Computed values

DFT (r2SCAN) gives hexagonal Hf₃Pt intermetallic (P6₃/mmc) a V/N of 19.6 Å³ per atom.

DFT (PBE) predicts that RuRh (P2/m) (+2.25% biaxial strain in the (010) plane) has a DOS at E_F of 1.188 states/eV per atom, a total energy per atom referenced to zero strain of 23.96 meV per atom and a mean in-plane stress σ_∥ (positive = tensile) of 11.79 GPa.

rev-vdW-DF2 predicts that trigonal Al₂Ga₂N₃As (P3m1) has a theoretical density of 4.538 g cm⁻³, a mean nearest-neighbour distance of 1.993 angstrom, a unit cell dimension a of 3.111 angstrom, a c-axis length of 13.55 angstrom and an avg. NN distance at the Ga site (4 neighbors) of 1.934 angstrom.

PET-MAD-S 1.6+D3(BJ) (machine-learned potential) predicts that rhombohedral Bi₂TeI (R3̄m) ((0001) plane strained biaxially by -3.6%, remaining dimensions unchanged) has a total energy per atom referenced to zero strain of 20.16 meV per atom and a mean in-plane stress σ_∥ (positive = tensile) of -2.564 GPa.

DFT (PBE) gives orthorhombic CoNiGeSi (Pmn2₁) (remark: doubtful: it includes the strain energy of another functional's geometry) an enthalpy of formation of -0.36 eV per atom.

DFT (LDA) gives hexagonal tungsten molybdenum titanium selenide (WMo₂TiSe₈) (P6̄m2) a DOS near E_F (about ±0.4 eV) of 0.176 states/eV per atom.

DFT (PBE) predicts that BaCaTi2O6 (P4/mmm) has a V/N of 12.4 Å³ per atom.

hybrid DFT (HSE06) predicts that trigonal titanium dioxide (P3₂21) (+1.6% axial strain in the [11̄00] direction) has a computed smallest valence-to-conduction band gap at the same k-point of 5.115 eV. As measured, unstrained TiO2 (anatase, I41/amd) has a smallest direct gap of 3.98 eV (experiment quoted from earlier work).